Calculated properties

In experiments on NbPdSi (Pnma), a = 6.43, b = 3.767, c = 7.444 Å (Guinier powder X-ray diffraction, on the paper's own axes). When NbPdSi (space group Pnma) is calculated with PBEsol, the cell length a is 6.404 Å, the b-axis lattice constant is 3.744 Å, the cell parameter along the c axis is 7.413 Å, the mass density is 8.499 g cm⁻³, the nearest-neighbor distance averaged over all atoms is 2.496 Å and the shortest nearest-neighbor distance is 2.406 Å.
When the (110) surface plane of cubic AgCuNiSn (space group F-43m) (d_slab = 8.9 Å) is calculated with r2SCAN, the mean density of states in a window of roughly ±0.2 eV centred on E_F is 0.417 states/eV per atom.
We ran PBEsol on the (010) surface plane of monoclinic NaLiAl2O4 (space group C2/m) (d_slab = 5.7 Å) and found that its γ_surf is 1.6 J/m^2.
When monoclinic TiPdSi2 (space group P21/m) is calculated with PBE, the E_f is -0.5 eV atom⁻¹.
We ran PBEsol on monoclinic ScGaY2N4 (space group Pm) and found that its ⟨ε_∞⟩ is 7.052 and its directionally averaged long-wavelength refractive index is 2.655.
When a neutral Li vacancy defect (VLi) in tetragonal LiFeP (space group P4/nmm) (supercell of 24 atoms) is calculated with LDA, the mean density of states in a window of roughly ±0.4 eV centred on E_F is 0.660 states/eV per atom.
When the (100) surface plane of rutile tungsten(IV) oxide (d_slab = 10.0 Å) is calculated with r2SCAN, the γ_surf is 1.8 J/m^2.
When the (010) surface of Ta3Ti (space group Cmmm) (7.0 Å film) is calculated with PET-MAD-S 1.6 (machine-learned potential), the γ_surf is 2.5 J/m^2.